First-principles data

thorium titanate (space group C2/m, #12); r2SCAN; energy of formation -3.62 eV per atom [experiment: formation enthalpy -3097 kJ/mol (298 K, oxide melt drop solution calorimetry)]
SrAlGeF (space group P3m1), (11-20) surface; r2SCAN; surface energy 0.87 J/m²
SnInBa (space group P6$_{3}$/mmc, #194); r2SCAN; energy of formation -0.70 eV per atom
HfCs$_{2}$Te$_{3}$ (space group Cmcm, #63), (111) surface; r2SCAN; surface energy 0.19 J/m²
CuRhZr (space group P4/nmm, #129), (001) surface; r2SCAN; work function 4.18 eV
NiMnIn2O6 (space group P21/c), (11-3) surface; r2SCAN+U; surface energy 1.48 J/m²
hexagonal chromium disilicide; PBEsol; energy of formation -0.47 eV per atom [experiment: formation enthalpy -100.5 kJ/mol (hexagonal, 298 K)]
Mg$_{2}$BaSe$_{3}$ (space group Cmcm, #63); r2SCAN+rVV10; energy of formation -1.74 eV per atom
Sc2Zr3N4 (space group P-3m1), wavelength: 633, thickness: 10; PBEsol; mean absorption of a small sphere in water from 400 to 700 nm 24.5 μm² per μm³; mean absorption of a small sphere in water from 700 to 1350 nm 7.9 μm² per μm³; mean ε2 of the transitions between bands from 800 to 2500 nm 47.1
HgAgLu$_{2}$ (space group Fm$\bar{3}$m, #225); PBEsol; density 12.25 g/cm³; energy above competing phases 1 meV/atom; states at Fermi level 0.68 per eV per atom
Ga4GeSb2Se (space group I-4); r2SCAN; volume 26.2 Å³ per atom
Sc3Cu4Ge4 (space group Immm); r2SCAN; energy of formation -0.61 eV per atom
NbNaO$_{2}$ (space group P6$_{3}$/mmc, #194); HSE06; computed band gap 2.27 eV
Rb2TiTeO6 (space group R3); HSE06; computed least direct gap 3.95 eV; computed band gap with spin-orbit coupling 3.95 eV
Co$_{2}$Pr$_{5}$B$_{6}$ (space group R$\bar{3}$m, #166); r2SCAN; volume 16.7 Å³ per atom [experiment: volume 16.35 Å³/atom (diffraction)]
Mn4RuAl5 (space group Pmmm), (015) surface; r2SCAN; work function 4.65 eV